Computed values

Sr2LaScO5 in C2, #5
functional: r2SCAN meta-GGA
volume: 15.5 Å³/atom

YS2 in P21/c, #14
functional: r2SCAN+rVV10
E_form: -2.04 eV per atom

La2PtO5 in C2/c
functional: r2SCAN meta-GGA
ρ_calc: 8.32 g/cm^3
E_hull (compound itself excluded from the hull): 54 meV per atom
cohesion energy: 6.03 eV per atom

Ti6Ni5Ga in P-1, (-121) surface
functional: r2SCAN meta-GGA
surface energy γ: 1.92 J/m2

BiPd2ZrS6 in P-1, #2
functional: r2SCAN+rVV10
total magnetic moment per atom: 0.00 Bohr magnetons per atom

SrLaTi2O5F in Pmc21, #26
functional: r2SCAN meta-GGA
maximum local moment m_max: 0.59 Bohr magnetons
magnetization: 0.00 T
absolute DOS spin polarization at EF: 0.00 %

LiBaB8 in P4/nmm, #129
functional: r2SCAN meta-GGA
ρ_calc: 3.71 g/cm^3
cohesion energy: 5.73 eV per atom
D(EF): 0.089 per eV per atom

Ta2WC3 in P-3m1, #164, compare: mixture
functional: BEEF-vdW against the same mixture relaxed again
reaction energy for formation from competing phases with the BEEF-vdW functional: 143 meV per atom

TeSe2 in P31, #144
functional: r2SCAN+D4
shear elastic modulus: 10 GPa
Young's modulus: 25 GPa

MnMoO4 in I41md, #109
functional: r2SCAN meta-GGA
shear elastic modulus: 66 GPa
Young's modulus: 173 GPa

FeWCl6 in Pmma, #51
functional: derived from the RPA on the spins' coupling (on r2SCAN+U's orbitals)
RPA stabilisation of the most favourable antiparallel state with respect to the ferromagnet: 257 meV per magnetic atom

GeC in Immm, #71
functional: r2SCAN+rVV10
E_form: 0.30 eV per atom

VCrMn4Co6B6 in Pmm2, (001) surface
functional: r2SCAN meta-GGA
surface energy γ: 2.83 J/m2

CoGaSe3 in Cmc21, #36
functional: r2SCAN+rVV10
E_form: -0.45 eV per atom

OsTe2 in Pa-3
functional: r2SCAN meta-GGA
bulk modulus B0: 140 GPa

Co3Al in P4/mmm, #123
functional: r2SCAN meta-GGA
total magnetic moment per atom: 1.21 Bohr magnetons per atom

Cs4CuAlTe4 in I222, #23
functional: r2SCAN meta-GGA
total magnetic moment per atom: 0.00 Bohr magnetons per atom

BiSnCl5 in P-1, #2
functional: r2SCAN meta-GGA
total magnetic moment per atom: 0.00 Bohr magnetons per atom

gamma-CuI in F-43m, #216
functional: r2SCAN+rVV10
volume: 26.7 Å³/atom
experiment: volume 27.74 Å³/atom (diffraction)

CaCd7Al4As4S8 in R3m, #160
functional: HSE06 hybrid DFT
calculated Eg: 2.09 eV

Cu4Ti3S6(10-2) surface in P21/m, #11
functional: r2SCAN meta-GGA
work function φ: 4.33 eV

W4Tc in I4/m, #87
functional: r2SCAN meta-GGA
shear elastic modulus: 153 GPa
Young's modulus: 396 GPa

Hf3Nb2Ge3 in P63/mcm, #193
functional: r2SCAN meta-GGA
E_form: -0.73 eV per atom

AlBO3 in C2/c, #15
functional: r2SCAN meta-GGA
bulk modulus B0: 266 GPa
experiment: AlBO3 (R-3c): bulk modulus 207.2 GPa (synchrotron powder XRD in a diamond anvil cell at room temperature)

BaMn2N2 in I4/mmm, #139
functional: HSE06 hybrid DFT
volume: 15.1 Å³/atom

Ta3Sn in Pm-3n, #223
functional: r2SCAN meta-GGA
shear elastic modulus: 38 GPa
Young's modulus: 106 GPa

BaZnO in P3m1, #156
functional: r2SCAN meta-GGA
E_form: -1.75 eV per atom

Sc2VN3 in Immm, #71
functional: DFT (PBEsol)
ρ_calc: 5.01 g/cm^3
E_hull (compound itself excluded from the hull): 99 meV per atom
D(EF): 0.41 per eV per atom

Mg5B2 in P-6m2, #187
functional: r2SCAN meta-GGA
total magnetic moment per atom: 0.00 Bohr magnetons per atom

NbCo2As3 in R-3m
functional: r2SCAN+rVV10
ρ_calc: 8.01 g/cm^3
E_hull (compound itself excluded from the hull): 190 meV per atom
cohesion energy: 4.56 eV per atom
D(EF): 0.68 per eV per atom

Ca2Mg7Al3P9 in P63, #173
functional: HSE06 hybrid DFT
calculated minimum direct band gap: 2.02 eV

YMnCoSi2 in P4/nmm, #129
functional: r2SCAN meta-GGA
maximum local moment m_max: 3.25 Bohr magnetons
magnetization: 0.00 T
absolute DOS spin polarization at EF: 0.00 %
energy gain of the FM state over the most stable alternative spin configuration: -18 meV per magnetic atom